Pb₂MgSnTe₄ (R3m) / HSE06 / computed min. direct gap 0.882 eV
UNi₂P₂ (I4/mmm), +2.25% strain along the [110] axis, no transverse cell relaxation / HSE06 / density of states within about 0.2 eV of the Fermi energy 0.305 states/eV per atom / spin polarization near the Fermi level 16.57 % / largest single-site spin moment (m_max) 2.072 Bohr magnetons
NpPd₂Si₂ (I4/mmm) / rMS-RPBEl (remark: not the ground state) / net magnetic moment μ 0.75 μB per atom
ZrTiPd₂Cu₂Al₂ (P-4m2), under uniaxial strain of +2.25% in the [001] direction / TPSS / density of states within about 0.2 eV of the Fermi energy 0.459 states/eV per atom
anti-CdI2-type CTa₂ / r2SCAN+rVV10 / computed Eg 0.00 eV; vs experiment: band gap 0 eV (a metal, no gap)
Mo₃Al₄ (I4/mmm) / PET-OMAD-S (machine-learned potential) (remark: without LO-TO splitting) / highest Γ-point phonon frequency 350 cm^-1
C26H16O2 (P21/c), at 0.5 GPa / SCAN0 / computed Eg 3.30 eV
KLuO2 (P63/mmc), at 10 GPa / PBEsol+D3(BJ) / Hill shear modulus 79.61 GPa / polycrystalline Young's modulus (Hill) 202.1 GPa / single-crystal elastic constant C11 274.5 GPa / single-crystal elastic constant C12 98.91 GPa / single-crystal elastic constant C13 83.49 GPa
Cu2ZnGeTe4 (Ama2) / MACE-MPA-0 (machine-learned potential) / mean atomic volume 28.3 Å3/atom
CoInAlSe₄ (I-4) / PBEsol+SOC / largest single-site spin moment (m_max) 2.232 Bohr magnetons / maximum on-site orbital magnetic moment (absolute value) 0.183 Bohr magnetons
Pd₂Cu₂Sn (C2/m) / MS-B86bl / density of states within about 0.2 eV of the Fermi energy 0.384 states/eV per atom
WCo₃Si₅ (I-4m2), under biaxial strain of -0.8% in the (001) plane / r2SCAN+rVV10 / mean atomic volume 13.0 Å3/atom
ordered Zn₀.₇₅Mg₀.₂₅S (Cmmm) / PBE0 / computed min. direct gap 1.531 eV / median optical transition energy E_med 7.210 eV; vs experiment: Zn0.75Mg0.25S (alloy, P63mc): band gap 3.95 eV (film, 300 K, optical transmission)
Ge₂H₁₂B₂N₂ (P2₁/c) / LC-ωPBE / computed min. direct gap 10.40 eV
Pd₄InSn₂Sb (Pmm2) / PET-OMat-S (machine-learned potential) / Hill shear modulus 21.12 GPa / polycrystalline Young's modulus (Hill) 58.90 GPa / Poisson's ratio (Hill) 0.395 / polycrystalline longitudinal elastic wave velocity vl 3.555 km/s / transverse elastic wave velocity in the polycrystal 1.484 km/s / θD from the mean sound velocity 185.8 K
HfMn₂Ni₉ (P4/mmm), under uniaxial strain of -1.5% in the [100] direction / PBEsol+DMFT / computed Eg 0.00 eV
As₂TeO₆ (Aea2) / r²SCAN (remark: doubtful: two programs disagree under PBEsol) / computed Eg 1.23 eV
Hf2TiPd2Ni2P4 (Pm), at 8 GPa / PBEsol+DMFT / maximum long-time d-shell magnetic moment in the paramagnetic phase 0.089 Bohr magnetons / largest unscreened (instantaneous) d-shell local moment 1.602 Bohr magnetons / quasiparticle mass enhancement 1.111
beta1-Ni₃Si, +2% (110) biaxial strain, out-of-plane dimension fixed / MS2 / density of states within about 0.2 eV of the Fermi energy 0.584 states/eV per atom / average vF 1.628 10⁵ m/s / elastic strain energy 14.62 meV atom⁻¹ / average in-plane normal stress (+ tensile, − compressive) 10.54 GPa
Li2RuO3 (C2/c), C2 order with 56% unlike pairs / LDA / net magnetic moment μ 0.17 μB per atom
In2TeSe (P3m1), P3m1 order with 17% unlike pairs / HSE06+D3 / computed Eg 0.86 eV
Zr₂IrRu₃ (R-3m), under biaxial strain of +0.75% in the (0001) plane / GGA-PBEsol / elastic strain energy 1.932 meV atom⁻¹ / average in-plane normal stress (+ tensile, − compressive) 3.036 GPa
C₃H₃N₇S₃ (P-1) / HSE06+D3(BJ) / mean atomic volume 13.8 Å3/atom
RhPd₄Zn₅ (P4/mmm) / HSE12s / density of states within about 0.2 eV of the Fermi energy 0.193 states/eV per atom
Rb₂In₂PbSn (P4mm) / GGA-PBEsol / E_form -0.22 eV atom⁻¹
C₈H₁₈N₂O₄ (C2/m) / rVV10 / me* 2.52 m_0
Ga2SnGeO7 (Cm) / GGA-PBEsol / me* 0.24 m_0
AuAlSe₂ (I-42d) / PET-MAD-S 1.6 (machine-learned potential) / softest optical mode frequency at q = 0 (negative if unstable) -35.95 cm^-1
MnAl (Pm-3m), under uniaxial strain of -1.5% in the [111] direction / WC / mean atomic volume 12.3 Å3/atom
LaCoGaSi (Cmcm) / GGA-PBEsol / B0 104 GPa
MnIr₃Al₂ (P-3m1), ferromagnetic alignment / GGA-PBEsol / mean atomic volume 13.4 Å3/atom
LiOsCl₆ (R-3) / r²SCAN / mean atomic volume 22.7 Å3/atom